Within optB86b-vdW, V7Cr [I4/mmm] is found to have a mean atomic volume of 13 Å^3/atom.
MnPt3Ni4 [P4/mmm] ((001) biaxial strain, ε = -0.5%) was studied in DFT (PBEsol) (remark: not the ground state), where its mean atomic volume equals 13 Å^3/atom.
post-perovskite magnesium metasilicate was studied in DFT (r2SCAN), where its mean atomic volume equals 8 Å^3/atom. Experimentally, MgSiO3 (Pbca) has a volume of 10.42 Å³/atom (diffraction).
Within DFT (PBEsol), Ag3Te6BrCl2 [P1] (at 3 GPa) is found to have a mean atomic volume of 25 Å^3/atom.
Within DFT (r2SCAN), Cs2RbVOF5 [I4mm] is found to have a mean atomic volume of 19 Å^3/atom.
La2Ni2O7 [Fd-3m] was studied in hybrid DFT (HSE06), where its mean atomic volume equals 12 Å^3/atom.
Within revTPSS, Ir7Sn [Fm-3m] (ε_[110] = +2.4%, uniaxial) is found to have a mean atomic volume of 15 Å^3/atom.
Within EAM (force field), Pd2Pt7AuAg [Cm] ((010) biaxial strain, ε = +0.5%) is found to have a mean atomic volume of 15 Å^3/atom.
ordered Hf0.25Ti0.75Se2 [C2/m] (at 0.5 GPa) was studied in DFT (r2SCAN), where its mean atomic volume equals 23 Å^3/atom.
Sr2RhCdN [P4/mmm] (ε_[001] = +1%, uniaxial) was studied in SevenNet-l3i5 (machine-learned potential), where its mean atomic volume equals 24 Å^3/atom.
Y2HgAl [P4/mmm] was studied in PET-OMat-S (machine-learned potential), where its mean atomic volume equals 25 Å^3/atom.
infinite-layer LaNiO2 (ε_[001] = +2.4%, uniaxial) was studied in MACE-MPA-0 (machine-learned potential), where its mean atomic volume equals 14 Å^3/atom.
Within Stillinger-Weber (force field), ordered Cd0.5Zn0.5Se0.25Te0.75 [Fmm2] (ordered, space group C2) is found to have a mean atomic volume of 29 Å^3/atom.
Within DFT (PBEsol), Nb2Pt5Al [Pmmm] is found to have a mean atomic volume of 15 Å^3/atom.
Within MACE-MPA-0+D3(BJ) (machine-learned potential), CH3BCl5NSi [P21/m] is found to have a mean atomic volume of 19 Å^3/atom. In the lab, it shows a volume of 18.13 Å³/atom (100 K, diffraction).
Within rev-vdW-DF2, Cs6OTe2 [P-3m1] (at 0.5 GPa) is found to have a mean atomic volume of 40 Å^3/atom.
Mg5HgS4Te2 [P3m1] was studied in DFT (r2SCAN), where its mean atomic volume equals 27 Å^3/atom.
ZrTaAu8 [P4/m] was studied in MACE-MPA-0 (machine-learned potential), where its mean atomic volume equals 18 Å^3/atom.
ordered GeSe0.25Te0.75 [Pm] was studied in PET-MAD-S 1.6 (machine-learned potential), where its mean atomic volume equals 27 Å^3/atom.
Ir5CoNi2 [I4/mmm] was studied in SOGGA, where its mean atomic volume equals 13 Å^3/atom.
Within r²SCAN-L, β-mercury sulfide [F-43m] (ε_[111] = -1.2%, uniaxial) is found to have a mean atomic volume of 27 Å^3/atom. In the lab, unstrained HgS (F-43m) shows a volume of 25.05 Å³/atom (diffraction).
Within SevenNet-l3i5 (machine-learned potential), Co4Ni4N [I4/mmm] (ε_[001] = +2.4%, uniaxial) is found to have a mean atomic volume of 10 Å^3/atom.
Sn5SSe3Te [I4mm] (+1% uniaxial strain along [001]) was studied in DFT (r2SCAN), where its mean atomic volume equals 29 Å^3/atom.
Ti3Te4 [C2/m] was studied in DFT (PBEsol), where its mean atomic volume equals 23 Å^3/atom.
C13H6Cl2N3O2 [P21/c] was studied in HSE06+D3, where its mean atomic volume equals 12 Å^3/atom. As measured, it has a volume of 12.42 Å³/atom (293 K, diffraction).
β-Ge3N4 [P63/m] was studied in DFT (r2SCAN), where its mean atomic volume equals 12 Å^3/atom.
WPt2Cd [P4/mmm] was studied in DFT (PBEsol), where its mean atomic volume equals 16 Å^3/atom.
Within SevenNet-l3i5 (machine-learned potential), CsLuCl2Br2 [R3m] (at 2 GPa) is found to have a mean atomic volume of 32 Å^3/atom.
ScHf2VC4 [P2/m] ((010) biaxial strain, ε = -1.5%) was studied in DFT (r2SCAN), where its mean atomic volume equals 11 Å^3/atom.
ordered BaCuP0.5As0.5 [P-6m2] ((10-10) biaxial strain, ε = +1.5%) was studied in PET-OMAD-S (machine-learned potential), where its mean atomic volume equals 24 Å^3/atom.
Within MACE-MPA-0 (machine-learned potential), NaAgRuCl6 [P312] is found to have a mean atomic volume of 27 Å^3/atom.
Mn2RuPd6 [Fmmm] was studied in DFT (PBEsol) (remark: doubtful), where its mean atomic volume equals 14 Å^3/atom.